Computed values

Crystal & Space group & Case & Functional & Volume [Å^3/atom] & expt. \\
\hline
V$_3$W$_5$ intermetallic & Im-3m, No. 229 & +1.5% (110) biaxial strain & HSE06 & 14.9 & - \\
ScInS$_2$ (scandium indium sulfide) & P6$_3$/mmc, No. 194 & - & vdW-DF-cx & 21.7 & - \\
Mg$_3$S$_2$Se & Immm, No. 71 & - & LDA & 18.2 & - \\
Li2AgCl3 & Immm & - & r²SCAN & 19.1 & - \\
ordered Cs$_{1.5}$Rb$_{0.5}$CuP & Pm, No. 6 & - & MS-PBEl & 33.9 & - \\
MgSbTe$_2$Br & C2/m, No. 12 & - & LDA & 30.2 & - \\
HfSiO4 & I41/amd & - & GGA-PBEsol & 10.8 & volume 10.73 Å³/atom (diffraction) \\
A15 V$_3$Sn & - & [110] axis strained uniaxially by -1% & GGA-PBEsol & 14.7 & unstrained V3Sn (Pm-3n): volume 15.44 Å³/atom (diffraction) \\
Sr$_2$InTaO$_6$ (strontium indium tantalum oxide) & C2/m, No. 12 & - & PET-OMAD-S (machine-learned potential) & 13.3 & volume 13.61 Å³/atom (diffraction) \\
ZnAlBSe$_4$ & I-4, No. 82 & - & HSE06 & 22.0 & - \\
TaRh$_2$Ru intermetallic & P4/mmm, No. 123 & - & GGA-PBEsol & 14.2 & - \\
Cd2HgZnS4 & R3m & +3% uniaxial strain along [1-100] & HSE06 & 24.4 & - \\
NbPt$_2$ intermetallic & Immm, No. 71 & - & GGA-PBEsol & 15.5 & volume 15.60 Å³/atom (diffraction) \\
ScCu$_5$ intermetallic & F-43m, No. 216 & - & HSE06 & 13.7 & - \\
LiYPtPb intermetallic & F-43m, No. 216 & - & LDA & 18.6 & - \\
BeAl$_2$Te$_4$ (beryllium aluminum telluride) & I-4, No. 82 & - & PET-OMat-S (machine-learned potential) & 29.5 & - \\
ordered Cs$_{0.75}$Rb$_{0.25}$Cl & Cmmm, No. 65 & - & PET-OMat-S (machine-learned potential) & 42.7 & - \\
BSe & P-3m1 & - & rev-vdW-DF2 & 16.5 & - \\
Mg3ZnSe4 & R-3m & - & LDA & 19.6 & - \\
HfZr3Pt2N2 & P3m1 & - & MACE-MPA-0 (machine-learned potential) & 15.8 & - \\
MnCo intermetallic & Pmma, No. 51 & +1% (001) biaxial strain & MEAM (force field) & 11.5 & - \\
cubic ZnSe & - & [111] axis strained uniaxially by -1.5% & GGA-PBEsol & 22.2 & unstrained ZnSe (F-43m): volume 22.55 Å³/atom (diffraction) \\
HgZnCdSe$_3$ (mercury zinc cadmium selenide) & Cc, No. 9 & [010] axis strained uniaxially by -2% & r²SCAN & 26.6 & - \\
TaV3Ge2C2 & P3m1 & - & r²SCAN & 12.4 & - \\
BaSc$_2$O$_2$ (barium scandium oxide) & I4/mmm, No. 139 & - & HISS & 24.4 & - \\
V$_5$Ru intermetallic & Cmmm, No. 65 & +0.75% (100) biaxial strain & SG4 & 13.0 & - \\
Ta$_2$NbMn$_3$Co$_3$Ga$_3$ & Imm2, No. 44 & - & GGA-PBEsol & 12.7 & - \\
tetragonal RbK2H2F & I4/mmm, No. 139 & (001) plane strained biaxially by +1.5% & optB88-vdW & 22.6 & - \\
CdP$_2$ (cadmium phosphide) & Pna2$_1$, No. 33 & - & rSCAN & 23.3 & volume 23.07 Å³/atom (diffraction) \\
TiRhAl$_5$ intermetallic & P4/mmm, No. 123 & - & SCAN & 15.8 & - \\
PbGe$_4$SiN$_8$ & R3m, No. 160 & - & SCAN+rVV10 & 10.5 & - \\
HgSbP & P3m1, No. 156 & - & sX-LDA & 27.2 & - \\